First-principles data

Y3Bi5O12 [Fmm2] | DFT-r2SCAN | cell volume per atom: 16.7 Å³/atom
Sr2HoOsO6 [I4/m] | DFT-HSE06 (remark: 4f levels left out) | calculated energy band gap: 2.14 eV
LiThNH2 [P4/mmm] | DFT-r2SCAN | cell volume per atom: 10.3 Å³/atom
(311) strontium gallium sulfide surface [Fddd] | DFT-r2SCAN | surface energy: 0.52 J m-2
(21-30) ScNi4Si surface [P6_3/mmc], non-spin-polarized | DFT-r2SCAN | vacuum work function: 4.04 eV
Rb2CdSn2S4 [Iba2] | DFT-r2SCAN | cell volume per atom: 31.5 Å³/atom
CaY6ThC10 [Pm] | DFT-r2SCAN | crystallographic density Dx: 5.18 g/cc | formation energy with respect to competing phases: 40 meV atom⁻¹ | cohesive energy (E_coh): 6.45 eV atom⁻¹ | electronic density of states at the Fermi level N(EF): 0.32 per eV per atom
Na2Lu4Si9ON16 [Cm] | DFT-r2SCAN | bulk modulus B: 181 GPa
Cd5(SH)S4Cl [Pmn21], (010) surface | HSE06, as a correction to r²SCAN+rVV10 | ionisation potential at the HSE06 level: 6.95 eV | hybrid-functional (HSE06) electron affinity at the most stable facet: 4.67 eV
RuIr2Zn9 [R-3m] | DFT-r2SCAN | bulk modulus B: 156 GPa
Nb2O5 [C2/m], (100) surface | r²SCAN+rVV10 | surface energy: 0.19 J m-2
TlPa3O8 [R-3m] | DFT-PBEsol | crystallographic density Dx: 9.59 g/cc | formation energy with respect to competing phases: 48 meV atom⁻¹
PbY8Ta3O21 [C2], pH: 7 | a Pourbaix diagram (r²SCAN, with tabulated energies of ions and oxides) | Pourbaix decomposition energy at pH 7 and 1.23 V: 0.08 eV atom⁻¹ | dissolved plus gaseous atom fraction on an O- and H-free basis (pH = 7, E = 1.23 V): 42 % | volume ratio of oxygen-containing solid products to the parent phase at pH 7 and 1.23 V: 0.6
LiInOF2 [Pnma] | r²SCAN+rVV10 | bulk modulus B: 72 GPa
Li2CdSiS4 [P-42_1m] | DFT-HSE06 | calculated energy band gap: 3.84 eV [observed: Li2CdSiS4 (Pmn21): band gap = 3.76 eV]
La22GdThO32Cl8 [P4mm] | DFT-r2SCAN | magnetic moment per atom: 0.00 Bohr magnetons per atom
AlGeTe [R-3m], neutral Te vacancy | r²SCAN+rVV10 | net magnetic moment of the vacancy supercell relative to the pristine supercell: 0.00 μ_B
AlSi2B4O5N4(OH) [P1] | DFT-r2SCAN | bulk modulus B: 74 GPa
chalcopyrite BeGeAs2 | DFT-r2SCAN | hydrogenic donor binding energy: 30.6 meV | aB* of a hydrogen-like donor: 19.2 Å | static dielectric constant for point-charge screening: 12.2
CsRbKSnBS5 [P-1] | r²SCAN+rVV10 | rigidity modulus: 8 GPa | modulus of elasticity in tension: 22 GPa
Pt3Ga2GeSi3 [Pmmn] | DFT-r2SCAN | crystallographic density Dx: 9.76 g/cc | formation energy with respect to competing phases: 11 meV atom⁻¹ | cohesive energy (E_coh): 5.04 eV atom⁻¹ | electronic density of states at the Fermi level N(EF): 0.23 per eV per atom
RbYSe2 [R-3m] | DFT-r2SCAN | magnetic moment per atom: 0.00 Bohr magnetons per atom
Li2Ca2Sn2Te5 [P-3m1] | DFT-r2SCAN | bulk modulus B: 38 GPa
2H-carborundum | HSE06+D3 | calculated min. direct gap: 5.11 eV | crystallographic density Dx: 3.31 g/cc | formation energy with respect to competing phases: -350 meV atom⁻¹ [observed: density = 3.2 g/cm³ (2H wurtzite, single crystal, X-ray density, X-ray diffraction); SiC (cubic, F-43m): smallest direct gap = 6.0 eV (300 K)]